Computed values

Zn₆S₅Se [P3m1] was studied in PBE, where its formation energy equals -0.80 eV/atom.

PbHfSrBaO₆ [F-43m] was studied in PBE (remark: doubtful: it includes the strain energy of another functional's geometry), where its formation energy equals -2.46 eV/atom.

W₃Zr₃Sb₂ [R32] was studied in PET-MAD-S 1.6 (machine-learned potential), where its formation energy equals -0.03 eV/atom.

PdS₂ [P6₃/mmc] was studied in PET-MAD-S 1.6 (machine-learned potential) (remark: doubtful: it includes the strain energy of another functional's geometry), where its formation energy equals 0.11 eV/atom. Measurements on PdS2 (Pbca) find a formation enthalpy of -81 kJ/mol (298 K, thermochemical tables).

Nd11Mn4In9 [Cmmm] was studied in PBE, where its formation energy equals -0.28 eV/atom.

Li₂GeO₃ [Cmc2₁] was studied in MACE-MPA-0 (machine-learned potential), where its formation energy equals -2.11 eV/atom.

Within r2SCAN, Cu₄Hf₃Ge₂ [P-62m] is found to have a formation energy of -0.47 eV/atom.

Within SevenNet-0 (machine-learned potential), TiMg₁₄Li [Amm2] is found to have a formation energy of 0.05 eV/atom.

Within r2SCAN, WHfO₅ [I4mm] is found to have a formation energy of -2.79 eV/atom.

Pb₃Ge₅ [Pm] was studied in PET-OMat-S (machine-learned potential), where its formation energy equals 0.23 eV/atom.

NaCu3Ru2S6 [C2/m] was studied in PET-OMat-S (machine-learned potential), where its formation energy equals -0.27 eV/atom.

Within PBEsol, SnP [F-43m] is found to have a formation energy of 0.24 eV/atom.

HfSnSi2O8 [P3] was studied in RPBE (remark: doubtful: it includes the strain energy of another functional's geometry), where its formation energy equals -2.30 eV/atom.

Sn₂CGe [R3m] was studied in PBEsol, where its formation energy equals 0.65 eV/atom.

Within PBEsol, CsRbPb2I6 [P4/mmm] is found to have a formation energy of -1.13 eV/atom.

Hg₈PdV₃ [P4/mmm] was studied in PBE, where its formation energy equals 0.27 eV/atom.

Within r²SCAN+rVV10, Pb₂Si₄C₃Ge₃ [P3m1] (remark: doubtful: it includes the strain energy of another functional's geometry) is found to have a formation energy of 0.53 eV/atom.

TaMoW2 [F-43m] was studied in PBEsol, where its formation energy equals -0.11 eV/atom.

Ge₂TiSnO₆ [P4mm] was studied in PBEsol, where its formation energy equals -1.76 eV/atom.

Co₂W [P-3m1] was studied in PBE (remark: doubtful: it includes the strain energy of another functional's geometry), where its formation energy equals 0.30 eV/atom.

Within PBEsol, Cd₅Th₃ [Cmcm] is found to have a formation energy of -0.09 eV/atom.

Within MACE-MPA-0 (machine-learned potential), SnSi4C3Ge2 [I-4m2] (remark: doubtful: it relaxed to a cell whose proportions differ from the given one's by over 8%) is found to have a formation energy of 0.30 eV/atom.

Co₂Mn₂OF₆ [Fd-3m] was studied in PBE+U, where its formation energy equals -2.39 eV/atom.

Ni₈Nb₂TaTi [R3m] was studied in r²SCAN+rVV10 (remark: doubtful: it includes the strain energy of another functional's geometry), where its formation energy equals -0.21 eV/atom.